Calculated properties

Task: estimate the DFT (PBEsol) result for Ti3RhCo4Ir4 (P2/m, No. 10).
Answer: atomic volume 12.7 Å3/atom

Q: What does MS-PBEl give for TiZrN2 (P-6m2, No. 187)?
A: The atomic volume is 10.9 Å3/atom.

Task: estimate the MACE-MPA-0 (machine-learned potential) result for Ta4Co (Ibam, No. 72).
Answer: atomic volume 16.9 Å3/atom

Task: estimate the r2SCAN+D3(BJ) result for C4Cl3CoO4Si (R3, No. 146) (uniaxial [11-20] strain of +0.75%).
Answer: atomic volume 18.8 Å3/atom

Task: estimate the r2SCAN meta-GGA result for VSnO2 (R-3m, No. 166).
Answer: atomic volume 13.5 Å3/atom

Task: estimate the PET-OMAD-S (machine-learned potential) result for Sc3Ga2Al3P8 (Cmm2, No. 35).
Answer: atomic volume 22.2 Å3/atom

Task: estimate the DFT (PBEsol) result for cubic LaAlO3 (Pm-3m).
Answer: atomic volume 10.7 Å3/atom
In the lab, LaAlO3 (Pm-3m) shows a volume of 11.11 Å³/atom (diffraction).

Q: What does r2SCAN meta-GGA give for Ni5CuIn9 (P31m, No. 157)?
A: The atomic volume is 17.8 Å3/atom.

Q: What does rev-vdW-DF2 give for Hf2PtS6 (R-3, No. 148)?
A: The atomic volume is 21.1 Å3/atom.

Task: estimate the PET-OMat-S (machine-learned potential) result for SrCaIr2Al6 (Amm2).
Answer: atomic volume 20.4 Å3/atom

Q: What does r2SCAN meta-GGA give for SrYAuS3 (C2/m, No. 12)?
A: The atomic volume is 23.2 Å3/atom.

Task: estimate the HSE06 hybrid DFT result for Rb2ZnGeSe4 (I-42m, No. 121).
Answer: atomic volume 29.1 Å3/atom

Q: What does DFT (PBEsol) give for Ti5ZnPb2 (I4/mmm)?
A: The atomic volume is 18.1 Å3/atom.

Task: estimate the r2SCAN meta-GGA result for InAlPAs (P3m1, No. 156).
Answer: atomic volume 24.2 Å3/atom

Task: estimate the mBEEF result for BaCa3O4 (Cmmm, No. 65).
Answer: atomic volume 16.0 Å3/atom

Task: estimate the DFT (PBEsol) result for NbW2Al5 (P4/mmm, No. 123).
Answer: atomic volume 15.3 Å3/atom

Task: estimate the DFT (PBEsol) result for ZnGa2Se4 (Fd-3m, No. 227) (uniaxial [110] strain of -3%).
Answer: atomic volume 21.4 Å3/atom

Task: estimate the HSE06 hybrid DFT result for Pb3SiO (Pm-3m, No. 221).
Answer: atomic volume 24.2 Å3/atom

Task: estimate the r2SCAN meta-GGA result for SnCdTeSe (P4/mmm, No. 123) (under 1 GPa pressure).
Answer: atomic volume 27.1 Å3/atom

Task: estimate the SevenNet-0 (machine-learned potential) result for Ti2W2Co2NiPt (Cmmm, No. 65) ((001)-plane biaxial strain: +1%).
Answer: atomic volume 13.8 Å3/atom

Task: estimate the DFT (PBEsol) result for Nb3W6Ta2Mo (Immm, No. 71) (under 3 GPa pressure).
Answer: atomic volume 16.1 Å3/atom

Q: What does BEEF-vdW give for PI5 (P4/nmm) (at 4 GPa)?
A: The atomic volume is 35.0 Å3/atom.

Task: estimate the r2SCAN meta-GGA result for β′-TiCu4 ((001)-plane biaxial strain: +4.5%).
Answer: atomic volume 12.5 Å3/atom

Q: What does r2SCAN meta-GGA give for Cs4CdZnGe2 (C2/m, No. 12) ((001)-plane biaxial strain: +3%)?
A: The atomic volume is 41.5 Å3/atom.